LiMgPtSn (F-43m): theory against experiment

Volume: calculated: revPBE 17.46 Å³/atom; r²SCAN+rVV10 16.51 Å³/atom; SevenNet-l3i5 (machine-learned potential) 17.15 Å³/atom; PET-OMat-S (machine-learned potential) 17.04 Å³/atom; DFT (PBEsol) 16.5 Å³/atom; hybrid DFT (HSE06) 16.63 Å³/atom; DFT (PBE) 17.14 Å³/atom; DFT (r2SCAN) 16.68 Å³/atom; HISS 16.5 Å³/atom; optB88-vdW 17.34 Å³/atom; revTPSS 16.5 Å³/atom; PET-MAD-S 1.6 (machine-learned potential) 16.64 Å³/atom; DFT (LDA) 16 Å³/atom; PET-OMAD-S (machine-learned potential) 16.49 Å³/atom | lab: 16.36 Å³/atom (diffraction)
Lattice constant a: calculated: DFT (PBEsol) 6.415 Å; DFT (r2SCAN) 6.433 Å | lab: 6.397 Å (diffraction)